Simulation summary

Sb$_4$Se$_3$Te$_3$ (space group Cm), 2D slab, layer count 2 by r²SCAN+rVV10 (remark: doubtful) => ionization potential 5.30 eV
ZrPtS$_2$Se$_2$, point defect $\mathrm{I_{S}}$ (next to 1 Pt and 2 Zr) in a sheet, doped with 25% iodine by r2SCAN meta-GGA => net spin moment of the cell 1 μB, largest spin moment on one atom 0.266 μB
Sn$_2$SSe (space group Pmn2$_1$), point defect $\mathrm{Cl_{S}}$, substitution level 1/8 by DFT-LDA (remark: doubtful: it includes the strain energy of another functional's geometry) => substitution energy -0.19 eV
CsCl-type CsI (space group Pm-3m), (110) surface, 16.5 Å film by HSE06@PBE => computed band gap 4.24 eV [experiment: bulk CsI (Pm-3m): band gap = 6.2 eV]
MnS2 (space group P-1) by PET-OMat-S+D3(BJ) (machine-learned potential) (remark: without LO-TO splitting) => highest zone-center phonon frequency 478 cm⁻¹ [experiment: MnS2 (pyrite, Pa-3): highest zone-centre phonon = 480 cm⁻¹ (powder, Raman scattering in diamond anvil cell)]
Ga$_2$SeS (space group P3m1), point defect $\mathrm{Ga_{Se}}^{×}$ (site 4 of 4), 48-atom supercell, referenced to the pure elements by PBE+D3(BJ) => formation energy 3.14 eV
HfSeTe (space group P3m1), 2D slab, 1-layer-thick film by LDA+SOC => density of states within about 0.2 eV of the Fermi level 0.246 states/eV per atom
C (space group C2/m), point defect $\mathrm{H_{i}}^{×}$, 36-atom supercell, referenced to the pure elements by DFT-LDA (remark: doubtful: it includes the strain energy of another functional's geometry) => formation energy 2.61 eV
NbW (space group Pm-3m) by GGA-PBEsol (remark: doubtful: it includes the strain energy of another functional's geometry) => energy of mixing from Nb and W in the Im-3m structure -45.83 meV/atom
Zr4PtZn (space group C2/m), (100) surface, 21.7 Å film by DFT-LDA => work function 3.43 eV
diamond cubic Si (space group Fd-3m), (001) surface, 12.2 Å film, hydrogen-capped by HSE06@PBE => computed smallest direct gap 1.731 eV [experiment: bulk Si (Fd-3m): smallest direct gap = 3.5 eV (approximate value)]
PtPdSi$_2$ (space group Pmc2$_1$), (010)-oriented surface, 6.1 Å slab by revPBE (remark: doubtful: it includes the strain energy of another functional's geometry) => surface energy 1.79 J/m²
MgMn$_4$O$_6$ (space group P-1), point defect $\mathrm{F_{i}}^{×}$, supercell size: 33 atoms by GGA-PBEsol => net spin moment of the cell 5 μB, largest spin moment on one atom 3.688 μB
LaYTa2O8 (space group C2) by AM05 (remark: doubtful: it includes the strain energy of another functional's geometry) => formation energy -3.20 eV per atom
InGa$_3$P$_3$As (space group P3m1), point defect $\mathrm{P_{As}}^{×}$, supercell size: 32 atoms by GGA-PBE => computed widest gap near the Fermi level 0.604 eV, computed gap between filled and empty levels 0.604 eV
In$_3$ScAl$_2$N$_6$ (space group P31m), point defect $\mathrm{Sn_{In}}$, substitution level 1/9 by GGA-PBE => substitution energy 0.75 eV